PBEsol run on Al [Fm-3m] finished: density of states within about 0.2 eV of the Fermi level = 0.391 states/eV per atom, mean Fermi velocity = 14.97 10⁵ m/s
r2SCAN+rVV10 run on IrNiSi2, (010) slab, thickness: approx. 12 Å, indexing: ordered cell finished: work function = 4.80 eV
r2SCAN+D3(BJ) run on CdCl2 [No. 166], 2D slab, 3-layer finished: electron affinity = 3.98 eV
SevenNet-0 (machine-learned potential) run on B2 IrAl(110) surface [No. 221], 8.5 Å slab finished: surface energy = 1.75 J/m2
PBE+D3(BJ) run on TaMoSSe3 [No. 156], Se-site P (site 2 of 3), 1 in every 12 substituted finished: substitution energy = 1.18 eV
LDA run on GaAlAsSb [R3m], Zn substituting for Al, 1 in 7 (remark: doubtful: it includes the strain energy of another functional's geometry) finished: substitution energy = 0.84 eV
PW91 run on Sc2AlN3 [Cmc21], (100) surface, 16.0 Å film (remark: doubtful: it includes the strain energy of another functional's geometry) finished: surface energy = 1.40 J/m2
PBE run on MgHg2Te3 [No. 119] (remark: doubtful: it includes the strain energy of another functional's geometry) finished: formation energy = -0.39 eV/atom
r2SCAN run on Si4C2SnGe [Pm], Bi substituting for Ge, 1 in 4 finished: net spin moment of the cell = 0.946 μB, largest spin moment on one atom = 0.173 μB
PBE run on ordered Al1.5Ga0.5O3 [No. 146], Al-site Sn (site 2 of 3), 1 in every 12 substituted finished: lattice constant a = 4.940 Å, lattice constant c = 13.41 Å, mean distance from the doped site to its 6 nearest neighbours = 2.186 Å, change in volume per atom = 4.113 %
SCAN run on Hf2MoSiC4 [No. 156], C-site N (next to 1 Hf and 3 Mo), 1 in every 16 substituted finished: density of states within about 0.4 eV of the Fermi level = 0.275 states/eV per atom
PBEsol run on ordered Ga0.5Al0.5 [No. 6], neutral Ga vacancy (next to 9 Al and 3 Ga), supercell size: 32 atoms finished: mean outward shift of the defect site's first shell of neighbours = -0.068 Å, largest shift of a host atom = 0.163 Å
PBEsol run on NbPt2 [Immm], (110) surface, 9.1 Å film finished: mean distance to the nearest neighbour = 2.664 Å, distance between the film's outermost nuclei = 6.980 Å, shortest distance between two atoms = 2.651 Å
PBE run on YScSi2O7 [No. 5] finished: lattice constant a = 6.748 Å, lattice constant b = 8.768 Å, lattice constant c = 4.731 Å
PBE run on ordered Sn0.375Si0.125Ge0.5 [No. 146] finished: density of states within about 0.4 eV of the Fermi level = 0.359 states/eV per atom, energy of mixing from Sn3Ge5 and Sn3Si5 in the R3 structure = -5.380 meV/atom
r2SCAN run on orthorhombic PtSi(010) surface [No. 62], 7.2 Å slab finished: work function = 4.93 eV [expt.: PtSi (Pnma): work function = 5.4 eV (approximate mid-value of reported values)]
LDA run on TiRu2IrO8 [Cmm2] finished: lattice constant a = 6.329 Å, lattice constant b = 6.381 Å, lattice constant c = 6.057 Å
PBEsol run on MnCoAlSi(110) surface [No. 216], 7.9 Å slab (remark: doubtful) finished: density of states within about 0.2 eV of the Fermi level = 1.163 states/eV per atom
PBE+D3(BJ) run on NbWMo2Se8 [No. 156], Mo-site Al (site 2 of 2), 25% Al doping finished: lattice constant a = 3.330 Å, lattice constant c = 25.34 Å, mean distance from the doped site to its 6 nearest neighbours = 2.507 Å, change in volume per atom = 0.976 %
r2SCAN0 run on BaNaCuO2 [No. 15] finished: computed band gap = 4.29 eV
PBEsol run on LaCuCoGe2(100) surface [No. 119], 4.1 Å slab finished: computed band gap = 0.00 eV
PBEsol run on Na2SO4-V, O-site N, 1 in every 16 substituted finished: net spin moment of the cell = 1 μB, largest spin moment on one atom = 0.414 μB
PBE run on ordered Si2.5Ge0.5N4 [No. 6], neutral N vacancy (site 5 of 8), supercell size: 28 atoms, reference: pure elements finished: formation energy = 5.24 eV
PBEsol run on InGaAlAs3(11-20) surface [No. 156], 4.1 Å slab finished: electron affinity = 3.71 eV
PBE run on hexagonal close-packed Ni (remark: doubtful) finished: magnetic moment = 0.59 μB/atom [expt.: Ni (Fm-3m): saturation moment per atom = 0.606 μB (extrapolated to 0 K)]
PBE+rVV10L run on ordered WS0.75Se1.25 [No. 156], neutral W vacancy (site 1 of 4), supercell size: 36 atoms, reference: pure elements (remark: doubtful: it includes the strain energy of another functional's geometry) finished: formation energy = 4.62 eV
PBEsol run on rutile WO2 [P42/mnm], (100) surface, 12.4 Å film finished: work function = 5.97 eV [expt.: WO2 (P21/c): work function = 4.95 eV]
PBE run on ordered Mg0.75Zn0.25O(110) surface [No. 123], 8.5 Å slab finished: ionization potential = 4.88 eV
PBEsol run on Ag2Se(100) surface [No. 19], 9.0 Å slab finished: surface energy = 0.30 J/m2
PET-OMat-S (machine-learned potential) run on D019 WCo3 [No. 194] finished: volume = 11.5 Å³/atom [expt.: volume = 11.69 Å³/atom (diffraction)]
PET-MAD-S 1.6+D3(BJ) (machine-learned potential) run on Mo2SSe2Te [No. 11] finished: lowest optical phonon at the zone centre (negative if imaginary) = 16.12 cm⁻¹
PBE run on cassiterite (SnO2), (100) slab, 11.9 Å slab finished: computed band gap = 1.58 eV [expt.: bulk SnO2 (tetragonal, P42/mnm): band gap = 3.6 eV]